Simulation summary

TeBr2Cl2 (space group I-42m); r2SCAN+rVV10 with independent particles and HSE06's gap, at 589 nm; refractive-index anisotropy Δn at 589 nm (when below the direct energy gap): 0.167; sub-direct-gap refractive index n(589 nm): 2.35
CsAc2CuSeS3 (space group R3m); r2SCAN meta-GGA; magnetic moment per atom: 0.0 Bohr magnetons per atom
NaLiS (space group P4/nmm), temperature: 300, carriers: holes, doping: 19; r2SCAN's bands with HSE06's correction to the gap (with spin-orbit coupling); calculated band gap including spin-orbit coupling: 4.17 eV
Mg2TiSiO6 (space group R-3); HSE06 hybrid DFT; cell volume per atom: 9 A^3/atom
InGaS3 (space group P-3m1); r2SCAN+rVV10; cell volume per atom: 22 A^3/atom
LiPdPtBe (space group F-43m); DFT (PBEsol); formation energy: -0.6 eV atom⁻¹
Ba2Mg17 (space group R-3m); r2SCAN, from the optical spectrum; free-carrier plasma energy: 3.31 eV
ZnInAlO4 (space group R3m); r2SCAN meta-GGA; magnetic moment per atom: 0.0 Bohr magnetons per atom
KIrTe2 (space group P-3m1); HSE06 hybrid DFT; calculated Eg: 1.6 eV
Th2O2Te3 (space group P4mm); r2SCAN+rVV10; magnetic moment per atom: 0.0 Bohr magnetons per atom
tungsten(IV) telluride (space group P6_3/mmc); HSE06+D3; calculated Eg: 1.0 eV [experimental value: WTe2 (1T', 6-layer polytype): band gap = 0.06 eV (quantum spin Hall monolayer on bilayer graphene/6H-SiC, scanning tunneling spectroscopy)]
Na3YBr6 (space group P21/c); r2SCAN+rVV10; magnetic moment per atom: 0.0 Bohr magnetons per atom
LiCd (space group Pm-3m); r2SCAN meta-GGA; formation energy: -0.2 eV atom⁻¹
stannite Ag2CdGeSe4 (space group I-42m); r2SCAN+rVV10; formation energy: -0.3 eV atom⁻¹
K2Cu2ZrS4 (space group C2/m); r2SCAN+rVV10; calculated Eg: 0.1 eV
AuSbTe (space group C2/c), gap: own, wavelength: 589, thickness: 500; r2SCAN with independent particles and r2SCAN's gap, where absorption reaches 1 per μm (remark: by direct transitions alone, 0.15 eV above the indirect gap); absorption onset (α = 1 μm⁻¹): 0.63 eV
Pb2MgTeO6 (space group R-3); r2SCAN meta-GGA; cell volume per atom: 13 A^3/atom [experimental value: Pb2MgTeO6 (Fm-3m): volume = 12.72 Å³/atom (diffraction)]
CaPbTi2O6 (space group Pmc21); HSE06 hybrid DFT; calculated smallest valence-to-conduction band separation at the same k-point: 3.41 eV; calculated band gap including spin-orbit coupling: 3.23 eV
Rb7NaZn2O6 (space group P-1); r2SCAN+rVV10; mass density: 4.30 g/cm^3; energy above the convex hull of competing phases: -2 meV/atom; crystal binding energy relative to isolated atoms: 3.11 eV atom⁻¹
MgIn2 (space group I4_1/amd), wavelength: 633, thickness: 10; DFT (PBE); smallest principal value of ħω_p: 7.26 eV; reflectance at 633 nm: 91 %; plasmonic figure of merit −ε′/ε″ at 633 nm: 3.10; L*: 96; CIELAB a*: 0.00; yellowness (b*): 0.00
Ag3I2Cl (space group R3m); r2SCAN+D4, averaged at 300 K; average hole effective mass: 1.48 m₀
CaHgO2 (space group R-3m), temperature: 300, bands: hse06, carriers: holes, doping: 19; phonons at Γ and the response to a field (r2SCAN); AMSET input static dielectric constant ε0: 7.3; effective polar-optical-phonon (POP) energy: 53 meV
Li4MoO5 (space group P-1), compare: structure; RPBE; V_RPBE: 9.73 A^3/atom; E_form (GGA-RPBE): -1.981 eV atom⁻¹ [experimental value: volume = 8.91 Å³/atom (diffraction)]
RbCl3 (space group I4/mcm); r2SCAN meta-GGA; calculated Eg: 2.9 eV
tungsten(IV) selenide (space group P-6m2); r2SCAN+D4; minimum energy spacing between the highest and second-highest valence bands near the band edge: 1.32 eV; hole effective mass in the lightest direction: 0.91 m₀; effective hole mass mh* along the direction of largest mass: 1.03 m₀; vertical energy spacing from the valence band edge to the next band below: 1.44 eV; mean in-plane effective mass of holes mh*: 1.03 m₀ [experimental value: WSe2 (monolayer, P63/mmc): hole mass = 0.45 m_e (monolayer, temperature dependence of Shubnikov-de Haas oscillation amplitude)]
Ca2AcAsO6 (space group R3); DFT (PBEsol); mass density: 6.22 g/cm^3
KCoC4O4 (space group R3); r2SCAN+rVV10; maximum zone-center phonon frequency without the nonanalytic correction: 2049 cm^-1
CaAuIn2 (space group Cmcm); r2SCAN+rVV10, from the optical spectrum; free-carrier plasma energy: 4.60 eV
strontium lithium aluminum nitride (space group P-1); Boltzmann equation in r2SCAN; off-diagonal share of the lattice thermal conductivity at 300 K from r2SCAN Boltzmann transport: 9 %; direction-averaged lattice contribution to the thermal conductivity at 300 K from Boltzmann transport theory at the r2SCAN level: 6.72 W/(m·K); lattice thermal conductivity anisotropy κ_max/κ_min at 300 K (r2SCAN): 1.4; κ_lat along the lowest-conductivity axis (T = 300 K, r²SCAN): 5.84 W/(m·K); mean relative phonon linewidth at 300 K (r2SCAN): 0.9 %
rhombohedral barium titanium oxide; DD-r2SCANH with spin-orbit coupling; smallest vertical gap relative to the band gap Eg, both from DD-r2SCANH: 0.26 eV
CaPt2B (space group P6_222); r2SCAN, for the best-conducting or the mean polarisation; ħω_p of the lowest plasmon (most conductive polarisation or polarisation average): 11.13 eV
KH2F3 (space group Immm); r2SCAN meta-GGA; optical dielectric constant calculated with r2SCAN: 1.65